Simulation summary

Compound  Symmetry  Case  expt.  Functional  Remark  Result
MnNi4Be2Ga  P4/mmm  -  -  DFT (LDA)  -  E_FM − E_min (minimum over collinear and non-collinear orders) 405 meV per magnetic atom
InGa3Se6  P1  -  -  r2SCAN+rVV10  -  atomic volume 25.8 Å^3/atom
YBO3  Pm-3m  -  -  DFT-r2SCAN  -  ρ 5.92 g cm⁻³; crystal binding energy relative to isolated atoms 6.24 eV/atom
NbV3Cr4Al4  P-3m1  -  -  DFT-r2SCAN  the magnetic order is undecided  magnetic moment per atom 0.32 μ_B/atom
Fe7CoAlSn  R3m  -  -  DFT-r2SCAN  -  bulk modulus K 151 GPa
Ge12Si5  Fd-3m  no spin  -  DFT-r2SCAN  -  ρ 3.92 g cm⁻³; crystal binding energy relative to isolated atoms 4.05 eV/atom
La3TiO6  P-1  -  -  the learned potential PET-MAD, at its own relaxed structure and not DFT's  -  MLIP-relaxed volume 14.42 Å^3/atom; formation energy ΔE_f with structures relaxed and evaluated by a machine-learned interatomic potential -3.560 eV/atom; energy relative to competing phases from a machine-learning potential at its own optimized geometries 43 meV/atom
HfF  Pm-3m  -  -  DFT-r2SCAN  -  atomic volume 15.6 Å^3/atom
La2Th4O11  Cm  -  -  DFT-r2SCAN  -  ΔE_f -4.02 eV/atom
K2SrSi4  Ima2  -  -  DFT-HSE06  -  calculated smallest valence-to-conduction band separation at the same k-point 1.87 eV; calculated band gap with SOC 1.73 eV
HoMnPS  Pnma  -  -  r2SCAN+rVV10  4f moments left out  highest magnetic moment on any atom 3.88 Bohr magnetons; magnetic polarization J 0.00 T; E(lowest non-FM order) − E(FM) -275 meV per magnetic atom
Nb3Cr2In  Fd-3m  -  -  DFT-r2SCAN  -  ρ 7.93 g cm⁻³; energy relative to competing phases 321 meV/atom; crystal binding energy relative to isolated atoms 4.51 eV/atom; electronic DOS g(E_F) 0.55 per eV per atom
Mn2PtAl  Cmcm  -  -  DFT-r2SCAN  -  ρ 9.59 g cm⁻³; energy relative to competing phases -26 meV/atom; crystal binding energy relative to isolated atoms 4.59 eV/atom; electronic DOS g(E_F) 0.44 per eV per atom
FeIn2Te4  Cm  -  -  DFT-r2SCAN  -  atomic volume 34.5 Å^3/atom
LiZr2S3  P321  -  -  DFT-r2SCAN  -  ρ 4.53 g cm⁻³; energy relative to competing phases 8 meV/atom; crystal binding energy relative to isolated atoms 5.42 eV/atom; electronic DOS g(E_F) 0.12 per eV per atom
Hf6O12(O2)  P-1  -  -  r2SCAN+rVV10  -  ΔE_f -3.42 eV/atom
alpha-BiNbO4  -  -  -  DFT-r2SCAN  -  bulk modulus K 88 GPa
SbO(AsO4)  P212121  -  -  DFT-r2SCAN  -  bulk modulus K 67 GPa
BaSrRuNbO6  F-43m  -  -  DFT-r2SCAN  -  ρ 6.60 g cm⁻³; energy relative to competing phases 20 meV/atom; crystal binding energy relative to isolated atoms 6.04 eV/atom; electronic DOS g(E_F) 0.33 per eV per atom
K3BaY3Te7  P3m1  -  -  DFT-r2SCAN  -  ρ 4.51 g cm⁻³; energy relative to competing phases 60 meV/atom; crystal binding energy relative to isolated atoms 4.02 eV/atom
BaTi2O4  P4/mmm  -  -  r2SCAN+U  -  ρ 5.65 g cm⁻³; energy relative to competing phases 34 meV/atom; electronic DOS g(E_F) 0.16 per eV per atom
MgB2C6  P2_1/c  -  -  diffusion Monte Carlo on cohesion (with LDA's fixed nodes)  -  E_coh (DMC) 6.62 eV/atom
Cr2Se2IBr  Imm2  -  -  r2SCAN+rVV10  -  bulk modulus K 34 GPa
Mn2B5  C2/m  -  -  DFT-PBEsol  -  atomic volume 7.4 Å^3/atom
Lu2Y2FeCo3C4  P-4m2  -  -  DFT-r2SCAN  -  ρ 7.51 g cm⁻³; energy relative to competing phases 31 meV/atom; crystal binding energy relative to isolated atoms 5.88 eV/atom; electronic DOS g(E_F) 0.43 per eV per atom
SnSiF  P2/c  -  -  r2SCAN+rVV10  -  ΔE_f -1.32 eV/atom
NdCrS3  Pnma  -  -  DFT-r2SCAN  -  ρ 5.06 g cm⁻³; energy relative to competing phases -13 meV/atom
Mn4AlSnGe  P4/nmm  -  -  DFT-r2SCAN  -  ρ 6.55 g cm⁻³; crystal binding energy relative to isolated atoms 3.48 eV/atom; electronic DOS g(E_F) 0.412 per eV per atom
AgSnF6  P-1  -  volume 14.73 Å³/atom (diffraction)  DFT-r2SCAN  -  atomic volume 14.5 Å^3/atom
K2BaTe2  P-3m1  compare: mixture  -  LDA against the same mixture  -  LDA energy relative to the mixture of competing phases 43 meV/atom
Th2COTe  Cccm  -  -  r2SCAN+rVV10  -  calculated bandgap energy 1.19 eV
Ti3Nb2Sb  P-3m1  -  -  DFT-r2SCAN  -  atomic volume 18.2 Å^3/atom